Simulation summary

orthorhombic ScVO$_4$ (Cmcm, orthorhombic) by r2SCAN meta-GGA (remark: without LO-TO splitting) => ω$_{max}$(Γ) 939 1/cm; vs lab value: ScVO4 (I41/a): highest zone-centre phonon 826.1 cm⁻¹ (powder, Raman)
LuCN2F (Cmcm) by DFT-LDA => minimum optical phonon frequency ω$_{min}$ at the Γ point (imaginary modes negative) 104.1 1/cm
tetragonal HfIn$_2$ (P4/mmm, tetragonal) by HSEsol => B$_0$ 82 GPa
CaZn3W4O16 (P2) by DFT (PBEsol) => minimum optical phonon frequency ω$_{min}$ at the Γ point (imaginary modes negative) 63.45 1/cm, mean electronic dielectric constant ε$_∞$ 5.084, static refractive index n(0) averaged over directions 2.255
ZrTi2CuCd2 (I4/mmm) by DFT (PBEsol) => minimum optical phonon frequency ω$_{min}$ at the Γ point (imaginary modes negative) 68.61 1/cm
monoclinic Pb$_2$Zn$_2$Se$_3$Te (C2, monoclinic) by DFT-LDA => calculated band-gap energy 0.54 eV
tetragonal SrCaHf$_2$N$_4$ (P4mm, tetragonal) by r2SCAN meta-GGA => atomic volume 16.2 A^3/atom
monoclinic Ga$_2$B$_2$N$_3$As (Cm, monoclinic) by TPSS (remark: doubtful: it includes the strain energy of another functional's geometry) => E$_{form}$ -0.20 eV/atom
monoclinic InAlGa₂P₃As (Pm) by r2SCAN meta-GGA => lattice parameter along the a axis 6.888 Å, unit cell dimension b 3.972 Å, c-axis lattice parameter 6.900 Å, density 4.190 g/cm3, average nearest-neighbor distance 2.394 Å, ∠(a, c) of the conventional cell 109.5 deg
monoclinic WMoSiGe$_3$ (Cm, monoclinic), uniaxial strain ∥ [100]: +1%, transverse dimensions constant by DFT (PBEsol) (remark: without LO-TO splitting) => ω$_{max}$(Γ) 343 1/cm
Fr2K2OCl2 (I4/mmm) by r2SCAN+D3(BJ)-ATM => ε$_s$ 8.0
tetragonal Sr$_2$CoAuC (P4/mmm, tetragonal) by r2SCAN meta-GGA => density of electronic states g(E) within roughly 0.2 eV on either side of the Fermi level 0.419 states/eV per atom
rhombohedral TiIr$_3$O$_8$ (R-3, rhombohedral) by DFT (PBEsol) => electron-phonon resistivity at 300 K 47.3 micro-ohm cm
face-centered cubic Pb by MEAM (force field) => atomic volume 30.3 A^3/atom; vs lab value: volume 30.33 Å³/atom (diffraction)
tetragonal Ta$_4$CoP (I422, tetragonal) by PET-OMat-S (machine-learned potential) => B$_0$ 215 GPa
Mg4RhCu (I422), +4.5% shear strain between [110] and [001] by r2SCAN meta-GGA => calculated band-gap energy 0.00 eV